First-principles data

Compound; Space group; System; Method; Remark; Result; observed
α-GeTe; R3m, No. 160; biaxially strained by +1.6% in the (0001) plane, cell otherwise fixed; r2SCAN meta-GGA; -; "hole mass (harmonic mean over directions) 0.228 m_e; energy relative to the unstrained cell 4.472 meV/atom; mean in-plane stress, positive in tension 1.690 GPa"; GeTe (R3m): hole mass 0.3 m_e (2e+20 carriers per cm³, density-of-states)
vacancy-ordered double perovskite Cl6Cs2Sn; -; at a pressure of 3 GPa; DFT (PBEsol); doubtful; hole mass (harmonic mean over directions) 1.174 m_e; -
3R-CaSi2; R-3m; -; vdW-DF-C09; -; formation energy -0.47 eV per atom; CaSi2 (C12, R-3m): formation enthalpy -151 kJ/mol (298 K)
ε-TiH2; I4/mmm; -; rev-vdW-DF2; -; formation energy -0.53 eV per atom; formation enthalpy -144.3 kJ/mol (298.15 K)
GeSn; Pmma, No. 51; -; DFT (PBE); -; volume 30.4 Å³ per atom; -
fcc Al; -; uniaxial strain ∥ [110]: -0.5%; DFT (PBEsol); -; volume 16.1 Å³ per atom; unstrained Al (Fm-3m): volume 16.60 Å³/atom (diffraction)
CsCl-type CaPd; Pm-3m, No. 221; -; PET-OMAD-S (machine-learned potential); -; volume 20.8 Å³ per atom; -
CY2; R-3m, No. 166; -; PET-OMat-S (machine-learned potential); -; volume 22.9 Å³ per atom; volume 22.71 Å³/atom (diffraction)